Computed values

Crystal	Symmetry	System	Theory	Remark	Result	measured
GaPtSc	Pnma	(210) slab	BEEF-vdW, on RPBE's structures	-	energy of adsorption Ead of hydrogen at the BEEF-vdW level -0.33 eV; BEEF-vdW-computed energy of adsorption for CH3 0.55 eV; BEEF-vdW adsorption energy of H relative to that of CH3 -0.88 eV	-
Bi2Sr4O	I4mm	-	DFT-HSE06	-	calculated Eg (direct) 1.60 eV	-
CaTe2O5	P21/c	-	r2SCAN for the defects, against the other code's G0W0 band edges	-	p-type Fermi-level pinning energy relative to the G₀W₀ valence band maximum 2.08 eV; n-type Fermi-level limit below the G₀W₀ conduction band edge 1.30 eV	-
Nb24GaLa7O72	Cm	-	DFT-r2SCAN	-	crystallographic density Dx 5.04 g cm⁻³; ΔE vs. competing phases 40 meV atom⁻¹; cohesive energy 6.79 eV atom⁻¹	-
NbTb3O7	Cmcm	-	DFT-r2SCAN	-	shear modulus G 91 GPa; tensile modulus 229 GPa	-
momoiite (V2Mn3Si3O12)	-	-	r2SCAN+U	-	volume per atom 10.4 Å3/atom	volume 10.35 Å³/atom (diffraction)
Ti7Zn16SiO32	C2	-	r2SCANh	-	calculated VBM–CBM gap 3.73 eV	-
AgMg2InS4	Pmn21	-	DFT-r2SCAN	-	magnetic moment per atom 0.00 μB/atom	-
orthorhombic AlLuO3	-	-	DFT-HSE06	-	calculated Eg (direct) 7.76 eV; calculated band-gap energy (incl. SOC) 7.72 eV	-
Mg2GeO4	Pnma	(121) slab	DFT-r2SCAN	perhaps lowered by a distortion	surface energy σ 1.36 J/m^2	-
Ga3ScN4	Cm	-	DFT-r2SCAN	-	crystallographic density Dx 5.30 g cm⁻³; ΔE vs. competing phases 136 meV atom⁻¹	-
wurtzite InSb	P63mc	-	RPBE	relaxed again to a volume 9% larger than its try's	DFT-RPBE CO adsorption energy -0.03 eV; DFT-RPBE COOH adsorption energy 0.65 eV; E_ads(CO) − E_ads(COOH) (RPBE) -0.68 eV	-
CuHfGeAs	P4/nmm	(110) slab	DFT-r2SCAN	-	surface energy σ 1.36 J/m^2	-
SnCaTeO6	P312	-	r2SCAN+rVV10	-	calculated VBM–CBM gap 3.44 eV	-
stronalsite (Al4SrNa2Si4O16)	-	-	DFT-HSE06	-	calculated Eg (direct) 6.63 eV	-
AlNdO3 perovskite	R-3c	-	DFT-HSE06	4f levels left out	calculated VBM–CBM gap 5.75 eV	-